Calculated properties

cobalt(III) oxide (C2/m, monoclinic) by r²SCAN+U+rVV10 → computed minimum direct band gap 1.84 eV
Rb2MnF5 (P4/mmm, tetragonal) by r²SCAN+U → mass per unit volume 3.52 g/cm^3, E_hull (compound itself excluded from the hull) -13 meV per atom
cubic perovskite LaCuO3 by DFT-PBE → net magnetic moment μ 0.0 μB per atom
RbNa3O2 (P4/nmm, tetragonal) by DFT-HSE06 → computed electronic band gap 3.3 eV
Li2ScTl (P4/nmm, tetragonal) by DFT-r2SCAN → atomic volume 20 Å³/atom
PTeO4F (P4/n) by r²SCAN+D4 → formation energy per atom -2.0 eV atom⁻¹
lutetium carbodiimide (P6/mmm, hexagonal) by DFT-PBE → formation energy per atom -0.7 eV atom⁻¹
Sr2OI3 (I4/m, tetragonal) by r²SCAN+rVV10 → mass per unit volume 4.50 g/cm^3, E_hull (compound itself excluded from the hull) 191 meV per atom, cohesive energy of the solid 3.76 eV atom⁻¹, density of states at the Fermi energy 0.47 per eV per atom
CdIn4I6 (P4/mnc, tetragonal), start: r²SCAN by G0W0 from r²SCAN → G0W0-corrected r2SCAN minimum direct band gap 2.45 eV, energy difference between the lowest direct and fundamental quasiparticle gaps (G₀W₀, r²SCAN starting point) 0.05 eV
M-type LuTaO4 (C2/c) by DFT-r2SCAN → atomic volume 12 Å³/atom; vs experiment: LuTaO4 (P2/c): volume 11.92 Å³/atom (diffraction)
InAl3O3N2 (P63mc, hexagonal) by DFT-r2SCAN → formation energy per atom -2.1 eV atom⁻¹
Li2SiO3 (Cmc21) by r²SCANh → atomic volume 10 Å³/atom; vs experiment: volume 9.84 Å³/atom (diffraction)
Tm2LuScO6 (R3) by DFT-r2SCAN → atomic volume 13 Å³/atom
Cs2NaInF6 (Fm-3m, cubic) by DFT-PBEsol → atomic volume 18 Å³/atom; vs experiment: volume 17.65 Å³/atom (diffraction)
Co2HfGa (Fm-3m, cubic) by DFT-r2SCAN → largest atomic magnetic moment 1.21 μ_B, magnetization 0.00 T, magnitude of the spin polarisation of the Fermi-level density of states 0.0 %, energy advantage of parallel spin alignment over the best alternative arrangement -54 meV per magnetic atom; vs experiment: saturation moment per atom 0.135 μB (at 4.2 or 5 K)
ZnAl4TcS8 (Pmn21), double counting: following, kelvin: 600 by PBEsol+DMFT at 600 K, paramagnetic → PM-phase electronic gap within DMFT 0.0 eV, maximum persistent local magnetic moment along one axis in the paramagnetic state (DMFT) 0.9 μ_B, largest instantaneous local magnetic moment along one axis from DMFT 1.53 μ_B